Task: estimate the PET-MAD-S 1.6 (machine-learned potential) result for Ga3Al2As5 (I-4m2).
Answer: formation energy -0.51 eV atom⁻¹

Task: estimate the PBEsol result for an orthorhombic CaMg₂Ir(001) slab (Cmcm, orthorhombic) (t_film = 12.0 Å).
Answer: density of states N(E) averaged over approximately EF ± 0.2 eV 0.372 states/eV per atom

Q: What does PBEsol give for Zn_Nb in t-LaNbO₄ (substituted fraction x = 1/10)?
A: The M_tot per cell is 3 μB and the largest single-site spin moment (m_max) is 0.465 μB.

Task: estimate the HISS+SOC result for a tetragonal ordered Cs₀.₂Rb₀.₈Br(100) slab (I4/mmm, tetragonal) (t_film = 9.8 Å) (remark: doubtful: it includes the strain energy of another functional's geometry).
Answer: E_surf 0.19 J m⁻²

Task: estimate the r2SCAN result for an orthorhombic MgTe₂(010) slab (Pnnm, orthorhombic) (t_film = 10.6 Å).
Answer: E_surf 0.33 J m⁻²

Task: estimate the HSE06 result for tetragonal Ag₂CuTaTe₄ (P4̄2m, tetragonal).
Answer: directionally averaged hole effective mass (harmonic mean) 0.629 mₑ

Task: estimate the r2SCAN+D3(BJ) result for In8Se5S3 (Cm).
Answer: effective mass of electrons 0.14 mₑ

Task: estimate the HSE06 result for monoclinic ZrAlNb₂C₃ (Cm, monoclinic).
Answer: formation energy -0.43 eV atom⁻¹

Q: What does GFN1-xTB (tight binding) give for V_Ge⁰ (site 4 of 11) in monoclinic SnGe₁₁ (Pm, monoclinic) (supercell of 24 atoms) (remark: doubtful: a label or description may not fit the structure that was computed)?
A: The density of states N(E) averaged over approximately EF ± 0.4 eV is 0.311 states/eV per atom.

Task: estimate the PBEsol result for Fe_Al (site 2 of 2) in trigonal V₈Al₄CN₃ (P3̄m1, trigonal) (doped with 25% iron).
Answer: density of states N(E) averaged over approximately EF ± 0.4 eV 0.672 states/eV per atom, spin polarization ratio near the Fermi energy 0.06 %, M_tot per cell 0.915 μB and largest single-site spin moment (m_max) 1.238 μB

Q: What does MACE-MPA-0 (machine-learned potential) give for orthorhombic HfNb₃CN₂ (Imm2, orthorhombic)?
A: The GH is 113.3 GPa, the Young's modulus (Voigt–Reuss–Hill average) is 296.4 GPa, the Poisson's ratio from the Hill-averaged bulk and shear moduli is 0.308, the speed of sound (longitudinal, polycrystalline) is 6.589 km/s, the transverse acoustic velocity vT in polycrystalline form is 3.471 km/s and the Debye characteristic temperature from elastic data is 497.3 K.

Q: What does HISS give for the (100) surface of Rb4KF5 (I4/m) (8.8 Å film)?
A: The ionization potential (IP) is 7.73 eV.

Q: What does r2SCAN give for LiCuZnHfS4 (P222)?
A: The formation energy is -1.20 eV atom⁻¹.

Task: estimate the SCAN result for Mo3As2P (R32) (remark: doubtful: it includes the strain energy of another functional's geometry).
Answer: ΔH_mix relative to MoP (P6̄m2) and MoAs (P6̄m2) 14.19 meV/atom

Q: What does MACE-MPA-0 (machine-learned potential) give for a hexagonal Hf₄AuGaN₂(112̄0) slab (P6̄m2, hexagonal) (t_film = 4.8 Å)?
A: The E_surf is 1.62 J m⁻².

Task: estimate the PET-MAD-S 1.6 (machine-learned potential) result for rhombohedral Pd₃S₂ (R32, rhombohedral).
Answer: cell volume per atom 17.4 Å^3/atom

Q: What does r2SCAN+rVV10 give for a trigonal NaTl₂CrCl₆(112̄0) slab (P3̄m1, trigonal) (t_film = 13.8 Å)?
A: The largest single-site spin moment (m_max) is 2.813 μB.

Q: What does PBEsol0 give for rhombohedral LaCuSO (R3m, rhombohedral)?
A: The theoretical energy band gap is 3.86 eV.
When LaCuSO (P4/nmm) is measured, the band gap is 3.1 eV (298 K).

Task: estimate the HSE06 result for Fe6AlIn3Si6 (P1).
Answer: cell volume per atom 13.1 Å^3/atom

Task: estimate the MACE-MPA-0 (machine-learned potential) result for a rhombohedral Au₂SnSb(112̄0) slab (R3m, rhombohedral) (t_film = 6.2 Å).
Answer: E_surf 0.39 J m⁻²

Q: What does PET-OMat-S (machine-learned potential) give for a hexagonal SmAgPb(101̄0) slab (P6₃mc, hexagonal) (t_film = 8.5 Å)?
A: The E_surf is 0.98 J m⁻².

Q: What does r2SCAN+D3(BJ) give for Br_S (site 1 of 5) in 15R-ZnS (substituted fraction x = 1/15)?
A: The ΔE_sub is 2.59 eV.

Task: estimate the PBEsol result for a rhombohedral IrPtTe₆(101̄0) slab (R3̄, rhombohedral) (t_film = 9.4 Å).
Answer: workfunction 4.75 eV

Task: estimate the r2SCAN result for the (110) surface of Ni2CuSb (Fm-3m) (10.4 Å film).
Answer: E_surf 1.09 J m⁻²

Q: What does rVV10 give for Sn_Se⁰ (next to 2 Hf and 1 Sn) in a sheet of HfSn₂S₃Se₃ (supercell of 27 atoms) (remark: doubtful)?
A: The CBM depth below vacuum is 5.39 eV.

Q: What does HSE06 give for a tetragonal ordered RbCl₀.₈I₀.₂(100) slab (I4/mmm, tetragonal) (t_film = 9.6 Å)?
A: The theoretical energy band gap is 4.06 eV.

Q: What does HSE06 give for S substituting for O (3-fold site) in M-type LuTaO4 (C2/c) (1 in 16)?
A: The ΔE_sub is 4.36 eV.

Q: What does HSE12s give for a monoclinic Ba₂V₂O₇(110) slab (C2/m, monoclinic) (t_film = 12.3 Å)?
A: The theoretical energy band gap is 5.38 eV.
As measured, bulk Ba2V2O7 (P-1) has a band gap of 3.09 eV (powder, UV-visible absorption edge).

Task: estimate the r2SCAN+SOC result for ZrTi3N (Pm-3m).
Answer: density of states N(E) averaged over approximately EF ± 0.4 eV 0.922 states/eV per atom

Q: What does r2SCAN+SOC give for Cr (Im-3m)?
A: The density of states N(E) averaged over approximately EF ± 0.2 eV is 0.618 states/eV per atom.

Q: What does r2SCAN give for a (100) thin film of Au₂Cu₈Si (thickness ≈ 13 Å, indices referred to the ordered cell, Ag substituted for the outermost Au)?
A: The workfunction is 4.12 eV.

Q: What does LDA give for a neutral Ge vacancy (next to 4 Cu and 4 Ta) in TaCuGe2 (P4/nmm) (32-atom cell, from the pure elements) (remark: doubtful: it includes the strain energy of another functional's geometry)?
A: The defect formation enthalpy ΔHf is 2.19 eV.